monoclinic WTi2C3 in Cm, no. 8
functional: HSE12
mean atomic volume: 10.5 Å^3/atom

tetragonal Au3Zn in P4/mmm, no. 123
functional: hybrid DFT (HSE06)
mean atomic volume: 16.7 Å^3/atom
observed: Au3Zn (Cmce): volume 16.26 Å³/atom (diffraction)

rhombohedral GeAs2Te4 in R-3m, no. 166, uniaxially strained by -2.4% along [1-100]
functional: DFT (LDA)
mean atomic volume: 26.4 Å^3/atom

β-aluminium titanate, uniaxially strained by +2% along [001]
functional: DFT (r2SCAN)
mean atomic volume: 10.3 Å^3/atom

cubic YbNi4Zn in F-43m, no. 216
functional: hybrid DFT (HSE06)
remark: doubtful
mean atomic volume: 13.7 Å^3/atom

cubic CmNi2 in Fd-3m, no. 227
functional: optPBE-vdW
remark: not the ground state
mean atomic volume: 15.7 Å^3/atom

orthorhombic MgPb2S2Se in Immm, no. 71
functional: mBEEF
mean atomic volume: 24.5 Å^3/atom

wurtzite cadmium selenide in P63mc, no. 186, under 4 GPa
functional: DFT (r2SCAN)
mean atomic volume: 27.1 Å^3/atom
observed: CdSe (P63mc) at ambient pressure: volume 28.05 Å³/atom (diffraction)

trigonal InAl3Sb4 in P3m1, no. 156, +2% equibiaxial strain in (11-20)
functional: DFT (PBEsol)
mean atomic volume: 31.3 Å^3/atom

cubic ReRuRhGe in F-43m, no. 216
functional: MACE-MPA-0 (machine-learned potential)
mean atomic volume: 14.7 Å^3/atom

monoclinic CsNaNb2O6 in Pm, no. 6
functional: MACE-MPA-0 (machine-learned potential)
mean atomic volume: 16.2 Å^3/atom

tetragonal Sc2PN in P4/mmm, no. 123, under 1.5 GPa
functional: PET-OMat-S (machine-learned potential)
mean atomic volume: 15.2 Å^3/atom

tetragonal CsCaP in P4/nmm, no. 129
functional: PET-MAD-S 1.6 (machine-learned potential)
mean atomic volume: 34.8 Å^3/atom

tetragonal Pd2AuCu3 in P4/mmm, no. 123
functional: DFT (r2SCAN)
mean atomic volume: 13.6 Å^3/atom

beta-beryllia, +1% equibiaxial strain in (110)
functional: DFT (r2SCAN)
mean atomic volume: 7.2 Å^3/atom
observed: unstrained BeO (P42/mnm): volume 6.97 Å³/atom (diffraction)

cubic NbRhCo4 in F-43m, no. 216
functional: DFT (PBEsol)
mean atomic volume: 12.0 Å^3/atom